Task: estimate the rSCAN result for the (001) Au surface (d_slab = 6.1 Å).
Answer: E_vac − E_F 5.21 eV
In the lab, it shows a work function of 5.47 eV (fcc, single crystal, (001) face).

Q: What does MACE-MPA-0 (machine-learned potential) give for orthorhombic GeTe in Pnma?
A: The E_form is -0.11 eV per atom.
Experimentally, GeTe (R3m) has a formation enthalpy of -32.64 kJ/mol (298 K).

Task: estimate the SevenNet-l3i5 (machine-learned potential) result for S incorporated on the Te sublattice in rock-salt CaTe in Fm-3m (1 in every 16 substituted).
Answer: substitutional energy -0.61 eV

Q: What does LDA give for trigonal SrMn2As2 in P-3m1 (at a (0001) biaxial strain of -1.6%, indices referred to the ordered structure's axes)?
A: The N(E) within ~0.4 eV of E_F is 0.436 states/eV per atom and the largest local magnetic moment (spin contribution) is 3.326 μB.
In experiments on unstrained SrMn2As2 (trigonal CaAl2Si2-type, P-3m1), the ordered moment is 3.6 μB (for Mn, neutron diffraction).

Q: What does TASK give for C incorporated on the N sublattice (site 3 of 3) in trigonal Al5GaN6 in P31m (16.7% C substitution)?
A: The total spin moment m_s of the cell is 1 μB and the largest local magnetic moment (spin contribution) is 0.223 μB.

Q: What does PBEsol give for C substituting for N (site 2 of 6) in Sc2YInAl2N6 in P1 (16.7% C) (remark: doubtful: the moment doesn't fit the electron count, so bands are partly filled on this k-mesh)?
A: The theoretical largest eigenvalue gap in the neighborhood of the Fermi level is 1.503 eV and the theoretical HOMO-LUMO energy gap ΔE_HL is 0.000 eV.

Task: estimate the HSE06@PBE result for the (010) orthorhombic Li4AlTaO6 surface in Amm2 (d_slab = 15.5 Å).
Answer: theoretical band gap E_g 5.17 eV

Q: What does PBEsol give for a neutral Ti-on-In antisite in InTiF4 in P-43m (24-atom cell)?
A: The total spin moment m_s of the cell is 7 μB.

Q: What does PBEsol give for the (11-20) rhombohedral ZnSiN2 surface in R-3m (d_slab = 4.2 Å)?
A: The mean nearest-neighbour distance is 1.926 Å, the geometric slab thickness excluding atomic radii is 2.989 Å and the minimum nearest-neighbour distance is 1.841 Å.

Task: estimate the PBE result for the (11-20) surface of In2CO in R3m (7.4 Å film).
Answer: electron affinity χ 4.70 eV

Q: What does PBE give for Ag incorporated on the Rh sublattice in orthorhombic Ru5Rh in Pmm2 (12.5% Ag substitution)?
A: The N(E) within ~0.4 eV of E_F is 0.940 states/eV per atom.

Task: estimate the PBEsol+D3 result for orthorhombic Ga2S3 in Imm2.
Answer: theoretical smallest direct gap 1.574 eV
As measured, Ga2S3 (Cc) has a band gap of 3.4 eV.

Task: estimate the LDA result for a neutral O vacancy (next to 2 Zr) in tetragonal ZrNbO4 in P-4m2 (24-atom supercell) (remark: doubtful).
Answer: N(E) within ~0.4 eV of E_F 0.465 states/eV per atom

Task: estimate the r2SCAN result for a neutral Al-on-Y antisite in Y2AlSi2 in C2/m (35-atom cell, from the pure elements).
Answer: formation energy E_f 3.19 eV

Task: estimate the r2SCAN result for a neutral Se vacancy (next to 2 Nb and 1 W) in a sheet of NbWS2Se2 (36-atom supercell).
Answer: N(E) within ~0.4 eV of E_F 0.383 states/eV per atom

Q: What does LDA give for Sn incorporated on the Al sublattice (site 4 of 4) in monoclinic GaAl4As3Sb2 in Cm (1 in every 12 substituted) (remark: doubtful)?
A: The total spin moment m_s of the cell is 0.080 μB and the largest local magnetic moment (spin contribution) is 0.014 μB.

Task: estimate the PBEsol result for triclinic TaNbSb2O10 in P1 (remark: doubtful: it includes the strain energy of another functional's geometry).
Answer: NbSbO5–TaSbO5 mixing energy (Cc endmembers as reference) 0.195 meV/atom

Task: estimate the HSE06@PBE result for orthorhombic Rb2HgO2 in Fmmm.
Answer: theoretical band gap E_g 3.69 eV

Q: What does PBEsol give for orthorhombic Fe2Co in Fmmm (remark: doubtful)?
A: The N(E) within ~0.2 eV of E_F is 0.783 states/eV per atom.

Task: estimate the PBE+rVV10L result for the (11-20) rhombohedral PbSiGe2 surface in R3m (d_slab = 8.3 Å) (remark: doubtful).
Answer: N(E) within ~0.2 eV of E_F 0.222 states/eV per atom

Task: estimate the PBEsol result for the (110) surface of WMoN in P2/m (7.4 Å film).
Answer: E_vac − E_F 4.15 eV

Q: What does rev-vdW-DF2 give for Cr substituting for Pt in Sn2PtS5Se in P3m1 (1 in 4) (remark: doubtful: the moment doesn't fit the electron count, so bands are partly filled on this k-mesh)?
A: The total spin moment m_s of the cell is 2.126 μB and the largest local magnetic moment (spin contribution) is 2.685 μB.

Q: What does r²SCAN+D3(BJ) give for monoclinic BiSb3Se4Te2 in Pm?
A: The avg. interlayer spacing is 9.898 Å.

Q: What does rev-vdW-DF2 give for Zn incorporated on the Al sublattice (site 1 of 4) in rhombohedral Al4HfZrC5 in R3m (1 in every 12 substituted)?
A: The N(E) within ~0.4 eV of E_F is 0.198 states/eV per atom.

Task: estimate the LDA result for Ga substituting for Sn in SnSi3 in P-4m2 (1 in 8) (remark: doubtful: it includes the strain energy of another functional's geometry).
Answer: substitutional energy -0.05 eV

Q: What does LDA give for the (100) orthorhombic HfWO4 surface in Cmmm (d_slab = 10.1 Å)?
A: The E_vac − E_F is 5.12 eV.

Task: estimate the HSEsol result for Ti2MnB6 in R-3m.
Answer: largest local magnetic moment (spin contribution) 3.428 μB

Task: estimate the r2SCAN result for the (11-20) trigonal K2PtC2 surface in P-3m1 (d_slab = 7.8 Å).
Answer: electron affinity χ 2.17 eV

Task: estimate the PBEsol result for tetragonal ordered Cd0.4Zn0.6Te in I-4m2.
Answer: arithmetic mean of the Voigt and Reuss shear moduli 19.05 GPa, Young's modulus (Voigt–Reuss–Hill average) 50.29 GPa, elastic stiffness constant C11 76.15 GPa and elastic stiffness constant C12 24.15 GPa

Task: estimate the optB88-vdW result for the (110) B2 RuSi surface (d_slab = 12.3 Å) (remark: doubtful: it includes the strain energy of another functional's geometry).
Answer: surface energy γ 1.58 J/m²

Task: estimate the PBE result for the (110) chalcopyrite CdGeAs2 surface in I-42d (d_slab = 16.8 Å).
Answer: VBM depth below vacuum 4.93 eV

Task: estimate the PBE+D3(BJ) result for a 2D sheet of tetragonal Pt3Te2 in I4/mmm (2-layer stack).
Answer: mean nearest-neighbour distance 2.645 Å, thickness d from the bottommost to the topmost atom 13.40 Å and avg. interlayer spacing 8.225 Å